Computed values

Cs5Ag2F8 (Immm)
functional: PBE
ΔH_f: -2.10 eV per atom

LiBaPdAl (P4/nmm)
functional: PBE
theoretical density: 4.03 g cm⁻³
formation energy ΔE_cp relative to the most competing phases: 84 meV per atom
atomization energy per atom: 3.07 eV per atom
density of states at the Fermi level: 0.49 per eV per atom

fluorite-type barium chloride
functional: r2SCAN+rVV10
bulk modulus B: 34 GPa
experiment: BaCl2 (Pnma): bulk modulus 47.2 GPa

cobalt trifluoride (I41/a, #88)
functional: r2SCAN+U
formation energy ΔE_cp relative to the most competing phases: 27 meV per atom

PtBe4Al (F-43m, #216)
functional: r²SCAN
modulus of rigidity: 141 GPa
Young's modulus: 330 GPa

Mg13TlPb5 (P4/mmm, #123)
functional: r²SCAN
V/N: 25.8 Å³ per atom

VCr2Os2 (I4/mmm, #139)
functional: PBE
bulk modulus B: 291 GPa

Cs4BaU3O12 (Im-3, #204)
functional: r²SCAN
ΔH_f: -2.98 eV per atom

Ag3B5O9 (P212121)
functional: r²SCAN
V/N: 10.3 Å³ per atom
experiment: volume 10.33 Å³/atom (293 K, diffraction)

Li3TaS4 (Pmn21, #31)
functional: PBE
net magnetic moment μ: 0.00 μ_B/atom

Sr2Ag9Zn8 (R-3m, #166)
functional: r²SCAN
V/N: 18.5 Å³ per atom

Cs2PdF4 (I4/mmm, #139)
functional: r2SCAN+rVV10
V/N: 23.8 Å³ per atom

LiBiS2 (R-3m, #166)
functional: PBE
V/N: 21.8 Å³ per atom

NaLi2Pb (Fm-3m)
functional: r²SCAN
net magnetic moment μ: 0.00 μ_B/atom

V3SnN (R-3c)
functional: r²SCAN
theoretical density: 6.96 g cm⁻³
atomization energy per atom: 5.02 eV per atom
density of states at the Fermi level: 0.316 per eV per atom

CsK4CuSb2 (R-3m, #166)
functional: r2SCAN+rVV10
V/N: 36.3 Å³ per atom

beta-KSiH3 (Pnma)
functional: PBE
net magnetic moment μ: 0.00 μ_B/atom

Co4Te3Se (Pmm2, #25), double counting: fixed, kelvin: 600
functional: PBEsol+DMFT at 600 K with a fixed double counting, paramagnetic
E_g (DMFT, paramagnetic): 0.0 eV
DMFT mass enhancement: 2.3
Sommerfeld coefficient γ per formula unit from DMFT: 39.1 mJ/(mol K²)
largest long-lived local moment along one axis in paramagnetic DMFT: 0.8 Bohr magnetons
maximum instantaneous local moment along a single axis (DMFT): 1.56 Bohr magnetons

LiV2SiO6 (C2, #5)
functional: r2SCAN+U
largest atom-resolved magnetic moment: 1.44 Bohr magnetons
saturation magnetization: 0.00 T
energy gain of the FM state over the most stable alternative spin configuration: -29.2 meV per magnetic atom

lithium vanadyl silicate (P4/nmm, #129)
functional: r²SCAN
net magnetic moment μ: 0.00 μ_B/atom

Lu3CdN (Pm-3m, #221)
functional: r²SCAN
theoretical density: 10.62 g cm⁻³
formation energy ΔE_cp relative to the most competing phases: -42 meV per atom
atomization energy per atom: 4.77 eV per atom
density of states at the Fermi level: 0.14 per eV per atom

Ba2CuF6 (Cmce, #64)
functional: r²SCAN
remark: the magnetic order is undecided
largest atom-resolved magnetic moment: 0.76 Bohr magnetons
saturation magnetization: 0.09 T
energy gain of the FM state over the most stable alternative spin configuration: 0.0 meV per magnetic atom

sodium iron trifluoride (Cmcm, #63)
functional: r2SCAN+rVV10
theoretical smallest valence-to-conduction band separation at the same k-point: 1.14 eV

ordered ZrI0.5BrCl1.5 (Amm2, #38)
functional: r²SCAN
ΔH_f: -1.75 eV per atom